DFT results

* Bi2 S4 Sr1 (R3̄m, rhombohedral): r2SCAN+D3(BJ) volume per atom 26.5 Å³ per atom
* Al2 Fe1 Rh3 (P4/mmm, tetragonal), (001) biaxial strain, ε = -2.4%: DFT (LDA) total magnetic moment per atom 0.63 Bohr magnetons per atom
* Co4 Hf1 Sc3 (Pmmm, orthorhombic), collinear AFM, moments changing sign from one (100) plane to the next: DFT-PBEsol electronic density of states near the Fermi level (within about 0.4 eV) 0.667 states/eV per atom, maximum local spin moment 0.194 Bohr magnetons, energy relative to the ferromagnetically initialized state 5.74 meV per Co atom
* SrAg3 (Pmmn): DFT-HSE06 volume per atom 25.1 Å³ per atom
* Ni1 Pd2 Ru1 Si4 (Pm, monoclinic), -1% strain applied along the [010] axis: DFT-PBEsol volume per atom 13.5 Å³ per atom
* NbO2 (Fmm2): HSE06+D3(BJ) volume per atom 12.0 Å³ per atom [experiment: NbO2 (I41/a): volume 11.71 Å³/atom (diffraction)]
* TaSn2SSe5 (P3m1), -2.25% biaxial strain in the (0001) plane: TASK electronic density of states near the Fermi level (within about 0.2 eV) 0.230 states/eV per atom
* As2 Fe1 Li4 (Immm, orthorhombic): DFT-PBEsol frequency of the lowest Γ-point optical mode (negative values denote imaginary frequencies) 87.05 cm⁻¹